Simulation summary

Zn2Cd2O3S (space group P4/mmm)
functional: DFT-PBE
remark: doubtful
density of states within about 0.2 eV of the Fermi level: 0.099 states/eV per atom

VHfS2Se2, nanosheet, uniaxial Δa/a_0 = +2%, with a the shortest lattice vector
functional: DFT-PBEsol
remark: doubtful
work function: 5.5 eV

rhombohedral PbSiGe2 (space group R3m, No. 160)
functional: SevenNet-0 (machine-learned potential)
remark: doubtful: it relaxed to a cell whose proportions differ from the given one's by over 8%
volume: 28 Å³ per atom

hexagonal SbNbP2Cl2 (space group P-6m2, No. 187), P = 0.5 GPa
functional: DFT (LDA)
computed band gap: 0.0 eV

cubic BaZrO3 (space group Pm-3m, No. 221)
functional: DFT-PBE
energy of formation: -3.3 eV per atom
observed: formation enthalpy = -1779.5 kJ/mol (298 K)

monoclinic Mg3Zn5O8 (space group Pm, No. 6)
functional: MACE-MPA-0 (machine-learned potential)
volume: 12 Å³ per atom

rhombohedral B2NP (space group R3m, No. 160)
functional: DFT-PBEsol
volume: 9 Å³ per atom

tetragonal Pb2ZrTiO6 (space group I4/m, No. 87)
functional: DFT-PBEsol
volume: 13 Å³ per atom

tetragonal Gd2FeGa7 (space group P4mm, No. 99)
functional: PBE+U
net moment: 1.3 μB per atom

tetragonal Ga7AlSb8 (space group P-4m2, No. 115)
functional: DFT-PBEsol
volume: 29 Å³ per atom

tetragonal MgSiP2 (space group I-42d, No. 122), lattice fixed to that of MgSiAs2
functional: PBE0@PBE
computed smallest direct gap: 2.853 eV
observed: unstrained MgSiP2 (chalcopyrite, I-42d): band gap = 2.34 eV (UV-vis-NIR transmittance)

tetragonal Fe2CoNi (space group P4mm, No. 99), [110] axis strained uniaxially by +4.5%
functional: DFT-PBEsol
mean transverse strain: -1.038 %

hexagonal TaNbC2 (space group P-6m2, No. 187)
functional: PET-OMat-S (machine-learned potential)
elastic constant C44: 104.3 GPa

triclinic Hf3ZrO8 (space group P1, No. 1), (001) biaxial strain, ε = +1%
functional: GLLB-SC
computed band gap: 7.2 eV

rhombohedral Pb4SeTe3 (space group R3m, No. 160)
functional: TPSS
hole mass (harmonic mean over directions): 0.458 m_e

tetragonal TiReFeRh (space group P4mm, No. 99)
functional: DFT (LDA)
remark: doubtful
net moment: 0.3 μB per atom